DFT results

Calculations on a neutral Ni-on-Pt antisite in Fe3PtPdNi3 (space group P4mm) (32-atom cell) with r2SCAN+rVV10 yield a DOS within ~0.4 eV of E$_{F}$ of 0.739 states/eV per atom, a spin polarisation of the electronic states near the Fermi level of -62.94 %, a total spin magnetic moment of the cell of 48.26 Bohr magnetons and a largest on-site spin moment of 3.263 Bohr magnetons.
With DFT (PBEsol), we obtain for a Ta dopant on a Ti site (site 1 of 2) in TiCo$_{3}$ (space group C2/m, #12) (1/9 substitution) a DOS within ~0.4 eV of E$_{F}$ of 1.269 states/eV per atom, a spin polarisation of the electronic states near the Fermi level of -45.15 %, a total spin magnetic moment of the cell of 23.29 Bohr magnetons and a largest on-site spin moment of 1.089 Bohr magnetons.
With HSE06 hybrid DFT, we obtain for N substituting for C (site 2 of 3) in Nb2Ti3C5 (space group R-3m) (1 in 20) a DOS within ~0.4 eV of E$_{F}$ of 0.239 states/eV per atom.
With HSE06 hybrid DFT, we obtain for Sc$_{8}$In$_{2}$AlGa (space group Imm2, #44) a DOS within ~0.4 eV of E$_{F}$ of 0.854 states/eV per atom and an excess enthalpy over a mechanical mixture of P$\bar{6}$m2 Sc$_{4}$InAl and P$\bar{6}$m2 Sc$_{4}$InGa of -2.871 meV atom⁻¹.
Calculations on a neutral Se monovacancy (site 2 of 2) in Pt$_{3}$S$_{2}$Se$_{2}$Te$_{2}$ (space group Cm, #8) (36 atoms per supercell) with rVV10 (remark: doubtful: it relaxed to a cell whose proportions differ from the given one's by over 8%) yield a DOS within ~0.4 eV of E$_{F}$ of 0.354 states/eV per atom.
Calculations on Cu2Sb-type MnAlGe (space group P4/nmm) with HSE06 hybrid DFT yield a DOS within ~0.4 eV of E$_{F}$ of 0.293 states/eV per atom, a spin polarisation of the electronic states near the Fermi level of -15.72 % and a largest on-site spin moment of 3.865 Bohr magnetons. As measured, MnAlGe (P4/nmm) has an ordered moment of 1.4 μB (powder, for Mn, neutron diffraction).
Calculations on Hf2NbAl (space group P4/mmm) with EV93 yield a DOS within ~0.4 eV of E$_{F}$ of 1.025 states/eV per atom.
With HISS, we obtain for a Zr dopant on a La site in La$_{3}$HfSb$_{5}$ (space group P6$_{3}$/mcm, #193) (1/12 substitution) (remark: doubtful: the average over energy may be far from the value at the Fermi level itself, and can even change the other way) a DOS within ~0.4 eV of E$_{F}$ of 0.235 states/eV per atom.
Calculations on SrCuBi (space group P4/nmm) with r2SCAN+rVV10 yield a DOS within ~0.4 eV of E$_{F}$ of 0.132 states/eV per atom.
With DFT (PBEsol), we obtain for a neutral Cr-on-Mn antisite (site 1 of 2) in Mn2CrGeS6 (space group R3) (30-atom cell) a DOS within ~0.4 eV of E$_{F}$ of 0.489 states/eV per atom, a spin polarisation of the electronic states near the Fermi level of -65.74 %, a total spin magnetic moment of the cell of 19 Bohr magnetons and a largest on-site spin moment of 2.418 Bohr magnetons.
Calculations on Pb substituting for Hf (14-fold site) in Hf3AlN (space group Cmcm) (1 in 18) with r2SCAN meta-GGA yield a DOS within ~0.4 eV of E$_{F}$ of 0.501 states/eV per atom.
With DFT (PBEsol), we obtain for an O dopant on a N site (next to 6 Mo) in Ti$_{2}$Mo$_{6}$CN$_{3}$ (space group C2, #5) (1/9 substitution) a DOS within ~0.4 eV of E$_{F}$ of 0.492 states/eV per atom.
With BEEF-vdW, we obtain for V2MnNi3Ga2 (space group Pn-3m) a DOS within ~0.4 eV of E$_{F}$ of 0.932 states/eV per atom.
With HSE06 hybrid DFT, we obtain for a neutral Ti antisite on the Sn site in Ti$_{2}$Sn (space group I4/mmm, #139) (27 atoms per supercell) a DOS within ~0.4 eV of E$_{F}$ of 0.614 states/eV per atom.
Calculations on a neutral Ba monovacancy (9-fold site) in Ba$_{2}$As (space group Pnma, #62) (24 atoms per supercell) with HSE12s yield a DOS within ~0.4 eV of E$_{F}$ of 0.705 states/eV per atom.
Calculations on a Cu dopant on a Li site in cubic perovskite LiEuH$_{3}$ (1/7 substitution) with r2SCAN meta-GGA yield a DOS within ~0.4 eV of E$_{F}$ of 0.675 states/eV per atom, a spin polarisation of the electronic states near the Fermi level of 99.97 %, a total spin magnetic moment of the cell of 49 Bohr magnetons and a largest on-site spin moment of 6.835 Bohr magnetons.